* uranium diantimonide in No. 129: r2SCAN meta-GGA electronic density of states near the Fermi level (within about 0.4 eV) 0.880 states/eV per atom, maximum local spin moment 2.119 μB [observed: ordered moment 1.88 μB (for U)]
* Mg-Co compound Mg13Co in No. 12, neutral Mg monovacancy (site 2 of 5), 28-atom supercell: DFT (PBEsol) electronic density of states near the Fermi level (within about 0.4 eV) 0.450 states/eV per atom
* Ca-Rh-Al compound Ca2RhAl3 in No. 166: rMS-RPBEl electronic density of states near the Fermi level (within about 0.4 eV) 0.492 states/eV per atom
* niobium gallium antimonide (Nb5Ga2Sb) in No. 140, neutral Nb monovacancy (11-fold site), 32-atom supercell: DFT (PBEsol) electronic density of states near the Fermi level (within about 0.4 eV) 0.530 states/eV per atom
* Y-Ta-Pt compound Y3TaPt12 in No. 123, neutral Y monovacancy (site 1 of 2), 32-atom supercell: DFT (PBEsol) electronic density of states near the Fermi level (within about 0.4 eV) 0.597 states/eV per atom
* Ba2PdCuN in P4/mmm, C substituting for N, 1 in 6: r2SCAN+SOC electronic density of states near the Fermi level (within about 0.4 eV) 0.287 states/eV per atom
* SrPd2P4 in I4/mmm: DFT-LDA electronic density of states near the Fermi level (within about 0.4 eV) 0.232 states/eV per atom
* La-Pt-Sn compound La5Pt2Sn in No. 69: HSE06 hybrid DFT electronic density of states near the Fermi level (within about 0.4 eV) 0.752 states/eV per atom
* Zr4NbCN4 in No. 166, neutral Zr monovacancy (next to 6 N), 30-atom supercell: r2SCAN+SOC electronic density of states near the Fermi level (within about 0.4 eV) 0.249 states/eV per atom
* hafnium tantalum molybdenum silicide (Hf2TaMoSi2) in No. 26, Nb incorporated on the Ta sublattice, site fraction 1/4: optB88-vdW electronic density of states near the Fermi level (within about 0.4 eV) 0.315 states/eV per atom
* Ba-Ir-In compound BaIrIn2 in No. 160: DFT-LDA electronic density of states near the Fermi level (within about 0.4 eV) 0.561 states/eV per atom
* yttrium zirconium arsenide (YZrAs) in No. 139, neutral Y interstitial, 30-atom supercell: vdW-DF3-opt2 electronic density of states near the Fermi level (within about 0.4 eV) 0.753 states/eV per atom
* Ti-Rh compound TiRh3 in No. 221, Hf incorporated on the Ti sublattice, site fraction 1/8: DFT-LDA electronic density of states near the Fermi level (within about 0.4 eV) 0.908 states/eV per atom
* molybdenum manganese indium carbide (MoMnInC) in No. 164, Mg incorporated on the Mn sublattice, site fraction 1/8: r2SCAN+rVV10 electronic density of states near the Fermi level (within about 0.4 eV) 0.471 states/eV per atom, spin polarization near the Fermi level -4.52 %, net spin magnetisation per cell 15.44 μB, maximum local spin moment 2.643 μB
* magnesium vanadium oxide (MgV2O4) in No. 160, Al incorporated on the Mg sublattice (4-fold site), site fraction 1/4: r2SCAN meta-GGA electronic density of states near the Fermi level (within about 0.4 eV) 0.342 states/eV per atom, spin polarization near the Fermi level 99.97 %, net spin magnetisation per cell 17 μB, maximum local spin moment 1.808 μB
* Zr3RhCu2Al3 in P31m: r2SCAN+D3(BJ)-ATM electronic density of states near the Fermi level (within about 0.4 eV) 0.698 states/eV per atom